[DFT (PBEsol)] Ag6AsPO8 (#195), at 16 GPa: cell volume per atom = 12.2 Å³/atom
[GFN1-xTB (tight binding)] In4PAs2Sb (#25), -1.2% equibiaxial strain in (001): cell volume per atom = 28.8 Å³/atom
[DFT (PBEsol)] InGaO3 II, +1% uniaxial deformation along [0001]: average strain perpendicular to the loading direction = -0.302 %
[WC] AgGa (Pm-3m), on the lattice of IrGa (remark: without LO-TO splitting): highest phonon wavenumber at q = 0 (without LO–TO splitting) = 194 cm^-1
[vdW-DF-cx] LaAlO3 (#140): cell volume per atom = 10.9 Å³/atom [experiment: LaAlO3 (Pm-3m): volume = 11.08 Å³/atom (diffraction)]
[PBE+D3(BJ)] Ti5AlI2 (#139), -3% uniaxial deformation along [001] (remark: doubtful: the average over energy may be far from the value at the Fermi level itself, and can even change the other way): electronic DOS in a window of about ±0.2 eV centered on the Fermi energy = 1.026 states/eV per atom
[DFT (PBEsol)] Al2TaCo3 (Cm): electronic DOS in a window of about ±0.4 eV centered on the Fermi energy = 0.986 states/eV per atom, spin polarisation of the electronic states near the Fermi level = -7.35 %, largest on-site spin moment = 0.359 Bohr magnetons
[MACE-MPA-0 (machine-learned potential)] Cd3Al2SnO8 (#8): bulk modulus B0 = 141 GPa
[DFT (r2SCAN)] Nb3WMo3 (#160), +3% equibiaxial strain in (0001): a-axis lattice constant = 3.169 Å, lattice constant c = 42.76 Å, theoretical density = 10.05 g/cc, average nearest-neighbor distance = 2.702 Å, shortest Nb–neighbor distance in the first coordination shell = 2.713 Å, longest Nb–neighbour distance in the first coordination sphere = 3.169 Å
[MACE-MPA-0 (machine-learned potential)] Y2TaNbO8 (#30): softest optical mode frequency at q = 0 (negative if unstable) = 13.07 cm^-1
[DFT (PBE)] B2 MgLa (#221), -3% equibiaxial strain in (001) (remark: without LO-TO splitting): highest phonon wavenumber at q = 0 (without LO–TO splitting) = 200 cm^-1
[DFT-LDA] ordered MgS0.25Se0.75 (#156) (remark: doubtful: it includes the strain energy of another functional's geometry): formation energy per atom = -1.30 eV/atom
[rSCAN] Mo2Si5C7 (#160), at 8 GPa: electronic DOS in a window of about ±0.4 eV centered on the Fermi energy = 0.250 states/eV per atom
[r2SCAN+rVV10] 2H-WS2: cell volume per atom = 18.1 Å³/atom [experiment: volume = 17.68 Å³/atom (diffraction)]
[SevenNet-l3i5 (machine-learned potential)] Nb2CN (#166), -1.5% equibiaxial strain in (0001): cell volume per atom = 11.1 Å³/atom
[PET-OMAD-S (machine-learned potential)] zincblende AlP (#216), +2.25% equibiaxial strain in (001), other strain components zero: softest optical mode frequency at q = 0 (negative if unstable) = 407.9 cm^-1